Q: What does HSE06@PBE give for ZnCdGa4O8 in F-43m?
A: The calculated smallest direct gap is 3.598 eV.

Q: What does r2SCAN meta-GGA give for VSiC2 in P3m1 (with the lattice vectors of NbSiC2)?
A: The density of states within about 0.2 eV of the Fermi level is 0.296 states/eV per atom, the mean Fermi velocity is 1.822 10⁵ m/s, the spin polarisation near the Fermi level is 99.91 % and the largest spin moment on one atom is 0.903 μB.

Q: What does DFT-LDA give for HfCrTaN3 in P3m1?
A: The volume is 9.8 Å³/atom.

Task: estimate the r²SCAN+rVV10 result for La2Si2O7 in Fd-3m.
Answer: energy of formation -3.15 eV/atom

Q: What does MACE-MPA-0 (machine-learned potential) give for TiTaC2 in P4/mmm (+2% uniaxial strain along [100])?
A: The lowest optical phonon at the zone centre (negative if imaginary) is 185.0 cm⁻¹.

Task: estimate the DFT (PBE) result for KCaCO3F in P-6m2.
Answer: volume 14.9 Å³/atom
Experimentally, it has a volume of 14.34 Å³/atom (295 K, diffraction).

Task: estimate the HSE06 hybrid DFT result for zinc-blende AlAs in F-43m.
Answer: calculated smallest direct gap 2.858 eV
In experiments on it, the smallest direct gap is 3.02 eV.

Task: estimate the HSE06@PBE result for a nanosheet of MgI2 (magnesium iodide).
Answer: ionization energy 6.94 eV

Task: estimate the DFT (PBEsol) result for W3Mo5N8 in P-3m1 (uniaxial strain ε = -1% along [1-100]).
Answer: density of states within about 0.4 eV of the Fermi level 0.374 states/eV per atom, energy relative to the unstrained cell 1.881 meV/atom and uniaxial stress, positive in tension -5.770 GPa

Task: estimate the r²SCAN+rVV10 result for HfTi3O8 in P2 (uniaxial strain ε = +2% along [001]).
Answer: calculated band gap 3.05 eV

Q: What does LAK give for a nanosheet of CdZnF4 (uniaxial Δa/a0 = +3.6% at fixed transverse dimensions, with a the shortest lattice vector)?
A: The electron affinity is 4.47 eV.

Task: estimate the DFT (PBE) result for MgInAlO4 in R3m (uniaxial strain ε = +1% along [1-100]).
Answer: volume 11.6 Å³/atom

Task: estimate the PBE+U result for Cd4Fe6O13 in Fmm2.
Answer: net moment 0.00 μB/atom

Q: What does WC give for kotoite (Mg3B2O6) ((010)-plane biaxial strain: -1.5%)?
A: The calculated band gap is 5.42 eV.

Q: What does PBE+D3(BJ) give for FeZnAsCl in Cm ((001)-plane biaxial strain: -1.2%)?
A: The longest distance from Cl to its first shell of neighbours is 2.701 Å and the strain normal to the (001) plane is 1.411 %.

Q: What does DFT (PBE) give for BaSrV2O6 in P-6m2 (remark: doubtful)?
A: The density of states within about 0.2 eV of the Fermi level is 0.446 states/eV per atom and the spin polarisation near the Fermi level is 77.48 %.